Simulation summary

rhombohedral RhCo intermetallic (R-3m) was studied in PBEsol, where its a-axis lattice constant equals 2.602 Å, its unit cell dimension c equals 12.50 Å, its volumetric mass density equals 11.00 g/cc, its mean NN distance equals 2.569 Å and its closest atom–atom distance equals 2.569 Å.
The point defect P_Se (site 1 of 3) in tetragonal Cd4ZnSe5 (cadmium zinc selenide) (I-4m2) (20% P doping) was studied in r2SCAN, where its a-axis lattice constant equals 4.162 Å, its unit cell dimension c equals 30.96 Å, its average distance from the impurity site to the 4 nearest atoms equals 2.550 Å and its ΔV_atom/V_atom equals -2.798 %.
Within r2SCAN, Zn substituting for Al in AlIn3N4 (P-43m) (1 in 4) is found to have an a-axis lattice constant of 4.854 Å, an average distance from the impurity site to the 4 nearest atoms of 2.053 Å and a ΔV_atom/V_atom of 1.079 %.
Within PBEsol, the point defect S_P (site 2 of 2) in trigonal Ti2P (titanium phosphide) (P31m) (1 out of 9) is found to have an a-axis lattice constant of 6.552 Å, a unit cell dimension c of 3.455 Å, an average distance from the impurity site to the 9 nearest atoms of 2.583 Å and a ΔV_atom/V_atom of -0.367 %.
Ti3C2Ge (P63/mmc) was studied in r2SCAN, where its a-axis lattice constant equals 3.090 Å and its unit cell dimension c equals 17.80 Å. Experiment gives it a = 3.084, c = 17.8 Å (powder, energy-dispersive XRD).
Within PBE, the point defect Ti_Sc in rhombohedral ScInO3 (scandium indium oxide) (R-3) (12.5% Ti doping) is found to have an a-axis lattice constant of 5.467 Å, a unit cell dimension c of 14.60 Å, an average distance from the impurity site to the 6 nearest atoms of 2.037 Å and a ΔV_atom/V_atom of -0.088 %.
The point defect In_Sn in tetragonal KSn2Cl5 (potassium tin chloride) (I4/mcm) (12.5% In doping) was studied in r2SCAN, where its a-axis lattice constant equals 8.059 Å, its unit cell dimension c equals 14.03 Å, its average distance from the impurity site to the 2 nearest atoms equals 2.564 Å and its ΔV_atom/V_atom equals 0.569 %.
Within rev-vdW-DF2, tungstenite (tungsten disulfide) (P63/mmc) is found to have an a-axis lattice constant of 3.170 Å and a unit cell dimension c of 12.39 Å. Measurements on it find a = 3.15, c = 12.3 Å (C7).
Al substituting for Si (site 1 of 4) in ZrTi2PtSi4 (Pm) (1 in 16) was studied in PBEsol, where its a-axis lattice constant equals 5.176 Å, its unit cell dimension b equals 3.778 Å, its unit cell dimension c equals 6.278 Å, its average distance from the impurity site to the 10 nearest atoms equals 2.670 Å and its ΔV_atom/V_atom equals 0.560 %.
Within PBE, LuAu2In (Fm-3m) is found to have an a-axis lattice constant of 6.931 Å. As measured, LuAu2In (Fm-3m) has a = 6.822 Å (diffraction).
Zn substituting for In (site 1 of 4) in In4TeSe2S (P3m1) (1 in 16) was studied in PBE+D3(BJ), where its a-axis lattice constant equals 4.050 Å, its unit cell dimension c equals 16.46 Å, its average distance from the impurity site to the 4 nearest atoms equals 2.531 Å and its ΔV_atom/V_atom equals -1.873 %.
In2GaAs2Sb (P3m1) was studied in PBE, where its a-axis lattice constant equals 4.382 Å, its unit cell dimension c equals 10.79 Å, its volumetric mass density equals 5.286 g/cc, its mean NN distance equals 2.627 Å and its closest atom–atom distance equals 2.499 Å.
Within LDA, the point defect Cd_In in rhombohedral InGa2AlO6 (indium gallium aluminum oxide) (R3) (1 out of 4) is found to have an a-axis lattice constant of 5.031 Å, a unit cell dimension c of 13.48 Å, an average distance from the impurity site to the 6 nearest atoms of 2.229 Å and a ΔV_atom/V_atom of 0.321 %.
Within PBE+D3(BJ), HfZrS4 (P-3m1) is found to have an a-axis lattice constant of 3.615 Å, a unit cell dimension c of 45.89 Å, a volumetric mass density of 5.089 g/cc, a mean NN distance of 2.546 Å and a mean interatomic distance between hafnium and its 6 nearest neighbouring atoms of 2.539 Å.
LiFeSTe (P3m1) was studied in LDA, where its a-axis lattice constant equals 3.530 Å, its unit cell dimension c equals 6.906 Å, its volumetric mass density equals 4.957 g/cc, its mean NN distance equals 2.223 Å and its mean interatomic distance between tellurium and its 4 nearest neighbouring atoms equals 2.622 Å.
Within r2SCAN, Cu substituting for Zn (site 1 of 2) in CdZn2Te3 (P3m1) (1 in 8) is found to have an a-axis lattice constant of 4.386 Å, a unit cell dimension c of 10.91 Å, an average distance from the impurity site to the 4 nearest atoms of 2.593 Å and a ΔV_atom/V_atom of -1.366 %.
Within PBEsol, the point defect Si_P in orthorhombic InAlPAs (Pmm2) (1 out of 8) is found to have an a-axis lattice constant of 4.068 Å, a unit cell dimension b of 4.094 Å, a unit cell dimension c of 5.798 Å, an average distance from the impurity site to the 4 nearest atoms of 2.491 Å and a ΔV_atom/V_atom of 0.641 %.
Within r²SCAN+D3(BJ), monoclinic SnSSe (Cm) is found to have an a-axis lattice constant of 19.41 Å, a unit cell dimension b of 3.745 Å, a unit cell dimension c of 6.108 Å, a volumetric mass density of 5.154 g/cc, a mean NN distance of 2.615 Å and a β (conventional cell) of 90.63 deg.
orthorhombic Nb3Mo5N8 (niobium molybdenum nitride) (Pmm2) was studied in PBE, where its a-axis lattice constant equals 2.890 Å, its unit cell dimension b equals 11.51 Å and its unit cell dimension c equals 4.995 Å.
Within PBE+D3(BJ), Ti substituting for Sb (site 1 of 3) in BiSb3Se3Te3 (Cm) (1 in 9) is found to have an a-axis lattice constant of 7.209 Å, a unit cell dimension b of 4.167 Å, a unit cell dimension c of 19.39 Å, an average distance from the impurity site to the 6 nearest atoms of 2.737 Å and a ΔV_atom/V_atom of -1.336 %.
Bi substituting for Mo in MoSe2 (P63/mmc) (under -3% of biaxial strain in the (0001) plane, 1 in 8) was studied in PBE+D3(BJ), where its a-axis lattice constant equals 3.180 Å, its unit cell dimension c equals 13.18 Å, its average distance from the impurity site to the 6 nearest atoms equals 2.774 Å and its ΔV_atom/V_atom equals 2.368 %.
trigonal Ga3Al3PSb5 (P3m1) was studied in LDA, where its a-axis lattice constant equals 4.237 Å and its unit cell dimension c equals 20.76 Å.
The point defect Ga_Zn (site 1 of 2) in rhombohedral CdZn2In2O6 (cadmium zinc indium oxide) (R3m) (16.7% Ga doping) was studied in PBEsol, where its a-axis lattice constant equals 3.456 Å, its unit cell dimension c equals 43.07 Å, its average distance from the impurity site to the 4 nearest atoms equals 1.876 Å and its ΔV_atom/V_atom equals -0.002 %.
Within r2SCAN, the point defect N_C (site 2 of 8) in trigonal TaSi3C4 (P3m1) (12.5% N doping) is found to have an a-axis lattice constant of 3.116 Å, a unit cell dimension c of 21.21 Å, an average distance from the impurity site to the 4 nearest atoms of 2.042 Å and a ΔV_atom/V_atom of -1.126 %.